Computed values

Q: What does PBE give for hexagonal ordered Sn0.25Ge0.75 (P6_3mc) (remark: without LO-TO splitting)?
A: The highest zone-center phonon is 249 cm⁻¹.

Q: What does SevenNet-0 (machine-learned potential) give for orthorhombic AlNbO4 (aluminum orthoniobate) (Pbcn)?
A: The bulk modulus is 224 GPa.

Task: estimate the PBE result for lithium niobite (LiNbO2) (+1% (0001) biaxial strain).
Answer: strain normal to the (0001) plane -0.310 %

Task: estimate the MACE-MPA-0 (machine-learned potential) result for hexagonal Pt6Ge2Si (P-6).
Answer: elastic constant C44 42.47 GPa, Poisson's ratio (Hill average) 0.446, longitudinal speed of sound in a polycrystal 3.698 km/s, transverse speed of sound in a polycrystal 1.159 km/s and elastic Debye temperature 157.7 K

Task: estimate the LDA result for tetragonal LuSi2TaO8 (I-4m2) (remark: doubtful).
Answer: hole mass (harmonic mean over directions) 2.586 m_e

Task: estimate the HSE06 result for rutile germanium(IV) oxide (P4_2/mnm) (+2.25% (001) biaxial strain).
Answer: theoretical band gap 2.57 eV
In the lab, unstrained GeO2 (rutile, P42/mnm) shows an optical gap of 5.35 eV (direct-allowed transition).

Q: What does r2SCAN give for cubic TaCa3O4 (Pm-3m)?
A: The shear modulus (Hill average) is 87.03 GPa, the Young's modulus (Hill average) is 219.2 GPa, the elastic constant C11 is 305.2 GPa, the elastic constant C12 is 74.85 GPa, the elastic constant C44 is 72.06 GPa and the Poisson's ratio (Hill average) is 0.259.

Task: estimate the PET-OMat-S+D3(BJ) (machine-learned potential) result for monoclinic ordered ScSbS1.5Te1.5 (Cm).
Answer: lowest optical phonon at the zone centre (negative if imaginary) 44.40 cm⁻¹

Q: What does AM05 give for cubic NbN (niobium(III) nitride) (Fm-3m)?
A: The density of states within about 0.2 eV of the Fermi level is 0.435 states/eV per atom and the mean Fermi velocity is 9.010 10⁵ m/s.

Q: What does optB88-vdW give for trigonal MoNbS4 (P-3m1) (+1.6% biaxial (0001) strain at constant perpendicular cell length) (remark: doubtful: the average over energy may be far from the value at the Fermi level itself, and can even change the other way)?
A: The density of states within about 0.4 eV of the Fermi level is 0.365 states/eV per atom.

Task: estimate the PET-OMAD-S (machine-learned potential) result for pyrite-type tin(IV) oxide (Pa-3).
Answer: longitudinal speed of sound in a polycrystal 6.710 km/s, transverse speed of sound in a polycrystal 3.673 km/s and elastic Debye temperature 546.3 K
Experiment gives SnO2 (P42/mnm) a longitudinal speed of sound of 7.05 km/s and a Debye temperature of 570 K. Experiment gives SnO2 (cassiterite, P42/mnm) a transverse speed of sound of 3.4 km/s.

Q: What does r2SCAN give for trigonal Cu3VTi2 (P3m1)?
A: The density of states within about 0.2 eV of the Fermi level is 0.951 states/eV per atom.

Q: What does PBEsol give for HfZr2CrF12 (R-3m) (+3.6% biaxial strain in the (0001) plane)?
A: The volume is 18.0 Å³ per atom.

Q: What does PET-OMAD-S (machine-learned potential) give for Sn4SSeTe2 (C2/m) (remark: without LO-TO splitting)?
A: The highest zone-center phonon is 155 cm⁻¹.

Q: What does PBE give for hexagonal Fe6ZrGe6 (P6/mmm) (FM)?
A: The lattice constant a is 5.064 Å, the lattice constant c is 8.099 Å, the density is 7.960 g/cm³ and the mean distance to the nearest neighbour is 2.525 Å.
As measured, Fe6ZrGe6 (P6/mmm) has a = 5.041, c = 8.027 Å (diffraction).

Q: What does PET-OMat-S (machine-learned potential) give for cubic ordered InAs0.75P0.25 (P-43m) (+2.4% biaxial (001) strain at constant perpendicular cell length)?
A: The lowest optical phonon at the zone centre (negative if imaginary) is 57.14 cm⁻¹.